| Compound | Symmetry | Case | Theory | Remark | Result | experimental value |
|---|---|---|---|---|---|---|
| beta-Si3N4 | P63/m | (0001) surface, 5.8 Å film | HSE06@PBE | - | E_vac − E_CBM 3.35 eV | Si3N4 (amorphous): electron affinity = 2.1 eV |
| Mg7La | No. 123 | (001) biaxial strain, ε_∥ = +2% | r²SCAN | - | DOS within ~0.4 eV of E_F 0.478 states/eV per atom | - |
| ordered In0.5Ga0.5N | No. 8 | - | PBE | - | calculated maximum gap around the Fermi energy 0.332 eV; calculated E_gap (HOMO-LUMO) 0.332 eV | In0.5Ga0.5N (alloy, wurtzite, P63mc): band gap = 1.75 eV (film, 295 K, optical absorption) |
| Cd2PCl (11-20) surface | No. 156 | 6.4 Å thick film | HSE03 | - | calculated E_gap 1.72 eV | - |
| Li2Sb2Se3S | No. 1 | - | HSE06 | doubtful: it includes the strain energy of another functional's geometry | energy relative to the composition-weighted average of LiSbS2 and LiSbSe2 in their C2/c forms 3.078 meV per atom | - |
| LiGaS2 | R3m | - | PBE+D3(BJ) | - | bulk modulus 48 GPa | - |
| CdMg3SeTe2S | No. 25 | - | PBEsol | - | mean S–neighbor distance (4 nearest neighbors) 2.498 angstrom | - |
| Mg2OsH6 (111) surface | No. 225 | 11.5 Å thick film | HSE06@PBE | - | valence band maximum below the vacuum level 5.96 eV | - |
| HfO2 | C2/m | (100) surface, 6.3 Å film | PBE | - | valence band maximum below the vacuum level 5.62 eV | - |
| SrTiO3 | No. 123 | neutral point defect V_O (site 1 of 2), 30-atom simulation cell, +1.5% equibiaxial strain parallel to (001) | PBEsol | - | average outward movement of the atoms coordinating the defect site 0.076 angstrom; largest displacement of a host atom 0.176 angstrom | - |
| YCl3 | No. 12 | - | HSE06@PBE | - | calculated minimum direct band gap 6.203 eV | - |
| WVS2Te2 | No. 156 | - | r2SCAN+rVV10 | - | DOS within ~0.4 eV of E_F 0.212 states/eV per atom; spin polarisation of the electronic states near the Fermi level -23.49 %; maximum site-projected spin moment 0.934 Bohr magnetons | - |
| defect chalcopyrite CdIn2Se4 | I-4 | - | r²SCAN | - | m_h* (harmonic average over directions) 0.343 mₑ | - |
| SiGe5N8 | Pm | - | PBE | - | lattice constant a 8.040 angstrom; lattice constant b 3.081 angstrom; unit cell dimension c 8.055 angstrom | - |
| CuS2 | Pa-3 | (001) surface, 8.6 Å film | PET-OMat-S (machine-learned potential) | - | γ_surf 0.15 J m⁻² | - |
| CoPtSi4 | No. 166 | point defect Al_Co, 1 of 4 replaced | PBE | - | lattice constant a 3.998 angstrom; unit cell dimension c 19.70 angstrom; average distance from the dopant site to its 8 nearest neighbors 2.564 angstrom; lattice volume change on a per-atom basis 4.515 % | - |